We ran HSE06+D3 on ordered Ga0.875Al0.125S [P3m1, no. 156] (-1% (0001) biaxial strain) and found that its computed electronic band gap is 2.38 eV.
We ran PET-MAD-S 1.6 (machine-learned potential) on SnTi2ZrS8 [C2/m, no. 12] and found that its bulk elastic modulus is 48 GPa.
When LiKCsSb [P2_1/m, no. 11] is calculated with GGA-PBEsol, the volumetric mass density is 3.321 g/cc, the mean distance to the closest neighbouring atom is 3.165 Å, the unit cell dimension a is 6.503 Å, the lattice parameter b is 6.304 Å, the c-axis length is 7.580 Å and the ∠(a, c) of the conventional cell is 104.6 deg.
When Ba2ZnF6 [I4/mmm] is calculated with HSE, the onset of the high-absorption region (α ≥ 10/μm) is 8.617 eV, the R(589 nm) is 4.230 %, the 589 nm refractive index is 1.518, the extinction coefficient at 589 nm is 0.000, the 193 nm refractive index is 1.621 and the extinction coefficient at 193 nm is 0.000.
We ran HSE on PbGe3SSe3 [Cm, no. 8] and found that its computed electronic band gap is 0.48 eV.
When PtNb8 [Fmmm, no. 69] is calculated with SCAN+rVV10, the computed electronic band gap is 0.00 eV.
When GaFeTi [I4mm, no. 107] is calculated with BLYP, the DOS near EF (about ±0.2 eV) is 0.597 states/eV per atom, the average vF is 2.142 10⁵ m/s, the DOS spin polarization near EF is 5.23 % and the maximum site-projected spin moment is 1.416 Bohr magnetons.
We ran r²SCAN on RbSeO4 [P-1, no. 2] (in the KSeO4 lattice) and found that its computed Eg^dir is 4.224 eV.
When Ba5Si [P4/mmm, no. 123] is calculated with HSE, the DOS near EF (about ±0.2 eV) is 0.944 states/eV per atom.
When Ni3PtFe2V2 [I4mm, no. 107] (in the Mn2Fe2PtNi3 lattice) is calculated with r²SCAN (remark: doubtful: it relaxed to a cell whose proportions differ from the given one's by over 8%), the single-crystal elastic constant C13 is 174.4 GPa, the single-crystal elastic constant C33 is 281.2 GPa, the single-crystal elastic constant C44 is 113.3 GPa, the maximum site-projected spin moment is 3.155 Bohr magnetons, the Poisson's ratio νH in the Hill approximation is 0.311 and the longitudinal wave velocity of the polycrystalline aggregate is 4.997 km s⁻¹.
We ran GGA-PBEsol on BaKP [F-43m, no. 216] (-1.2% (110) biaxial strain) and found that its strain energy per atom is 1.655 meV/atom and its mean in-plane stress (negative in compression) is -0.547 GPa.
We ran SevenNet-0 (machine-learned potential) on AgMg2SrSi [I4mm, no. 107] and found that its lowest zone-center optical phonon frequency (negative if imaginary) is 76.59 cm⁻¹.
We ran GGA-PBEsol on Co4HfSc3 [Pmmm, no. 47] (-0.75% (001) biaxial strain) and found that its unit cell dimension a is 3.072 Å, its lattice parameter b is 4.327 Å, its c-axis length is 8.782 Å, its volumetric mass density is 7.811 g/cc, its mean distance to the closest neighbouring atom is 2.645 Å and its shortest Hf–neighbor distance in the first coordination shell is 2.629 Å.
When Zn4Co5Ta [P4/mmm, no. 123] (in the TaPd5Zn4 lattice) is calculated with r²SCAN+rVV10, the computed electronic band gap is 0.00 eV.
When ZrS3 [Cmcm] (+1% uniaxial strain along [001]) is calculated with EV93, the me* is 0.83 m_e.
We ran HSE on SbGa5N5As [P3m1] and found that its computed electronic band gap is 0.00 eV.
When PtCo2Pd [P3m1] is calculated with PET-OMat-S (machine-learned potential), the arithmetic mean of the Voigt and Reuss shear moduli is 77.93 GPa, the Hill Young's modulus EH is 206.4 GPa, the single-crystal elastic constant C11 is 331.9 GPa, the single-crystal elastic constant C12 is 150.6 GPa, the single-crystal elastic constant C13 is 120.0 GPa and the single-crystal elastic constant C33 is 321.1 GPa.
When PbFCl-type bismuth(III) oxybromide (-1.5% (001) biaxial strain) is calculated with PBEsol+D3(BJ), the me* is 0.35 m_e.
We ran HSE on MgSr2O2I2 [C2/m, no. 12] (+2% (001) biaxial strain) and found that its unit cell dimension a is 12.37 Å, its lattice parameter b is 4.227 Å, its c-axis length is 8.208 Å, its volumetric mass density is 4.475 g/cc, its mean distance to the closest neighbouring atom is 2.433 Å and its shortest Mg–neighbor distance in the first coordination shell is 1.919 Å.
When PdNiCo2Fe [P-1, no. 2] (P-1 chemical order, 80% hetero-pairs) is calculated with MS1 (remark: doubtful: the cells may be in different spin or electronic states, so their differences needn't come from the stated change), the DOS near EF (about ±0.4 eV) is 0.678 states/eV per atom, the DOS spin polarization near EF is -57.86 % and the maximum site-projected spin moment is 2.823 Bohr magnetons.
When titanium orthosilicate (TiSiO4) [I4_1/a, no. 88] is calculated with DD-r²SCANH, the computed electronic band gap is 4.35 eV.
We ran MGGAC on InAl6As3Sb4 [R3m] (remark: doubtful) and found that its me* is 0.39 m_e.
When vanadium(II) selenide (VSe) [Pnma, no. 62] is calculated with GGA-PBEsol, the volume is 15.2 Å3/atom. Measurements on VSe (P63/mmc) find a volume of 16.59 Å³/atom (diffraction).
When hexagonal tungsten monocarbide is calculated with SOGGA, the DOS near EF (about ±0.2 eV) is 0.144 states/eV per atom.